DFT results

## theophrastite (H2NiO2)
rev-vdW-DF2 results
highest spin moment of any atom: 1.587 μB
experiment: ordered moment 2 μB (beta, brucite type, powder, for Ni, neutron diffraction)